Calculated properties

(101̄0) TaZrN₂ surface in P3̄m1, film 5.2 angstroms in thickness
functional: DFT-PBEsol
avg. NN distance rNN: 2.111 Å
film thickness (nucleus to nucleus): 3.752 Å
minimum distance between any two atoms: 2.092 Å

VZrTeS₇ in P1
functional: DFT-PBEsol
enthalpy of formation: -0.7 eV atom⁻¹

Al₄Ga₃InP₆As₂ in Cm
functional: GFN1-xTB (tight binding)
transverse elastic wave velocity in the polycrystal: 3.042 km/s
ΘD (elastic): 358.8 K

Ru₄NbTaTi₂ in P4/mmm
functional: DFT-PBE
remark: doubtful
density of states N(E) averaged over approximately EF ± 0.4 eV: 0.798 states/eV per atom

tetragonal ZrOS in P4/nmm, (100) surface, 5.4 Å film
functional: HSE06@PBE
calculated smallest valence-to-conduction band gap at the same k-point: 2.725 eV

SnSeTe, sheet
functional: DFT-PBE
lattice parameter a: 3.971 Å
unit-cell parameter b: 6.943 Å
avg. NN distance rNN: 2.816 Å
separation of the outermost nuclei along the surface normal: 3.595 Å
avg. distance from Se to its 3 NNs: 2.758 Å

rock-salt AgCl in Fm3̄m, V_Ag⁰ center, 32-atom simulation cell
functional: DFT-PBE
calculated width of the largest electronic gap close to EF: 1.094 eV
calculated gap between the highest occupied and lowest unoccupied levels: 0.000 eV
expt.: undoped AgCl (Fm-3m): band gap = 3.2 eV (298 K)

Ga2AlB2P5 in R3m, (11-20) surface, 7.2 Å film
functional: DFT-PBE
avg. NN distance rNN: 2.136 Å
film thickness (nucleus to nucleus): 6.503 Å
minimum distance between any two atoms: 1.909 Å

(111) cubic CdF₂ surface, film 19.0 angstroms in thickness
functional: LAK
calculated VBM–CBM gap: 3.7 eV
expt.: bulk CdF2 (cubic fluorite, Fm-3m): band gap = 8.0 eV

K8ZnHgP2As2 in Pm
functional: PET-OMat-S (machine-learned potential)
enthalpy of formation: -0.4 eV atom⁻¹

(100) Al₂InP₂As surface in Imm2, film 8.0 angstroms in thickness
functional: MACE-MPA-0+D3(BJ) (machine-learned potential)
γ_surf: 0.9 J m⁻²

(112̄0) ordered PbSe₀.₅Te₀.₅ surface in R3̄m, film 6.7 angstroms in thickness
functional: DFT-PBE
calculated VBM–CBM gap: 0.0 eV
expt.: bulk PbSe0.5Te0.5 (alloy, Fm-3m): band gap = 0.3 eV (300 K, optical gap)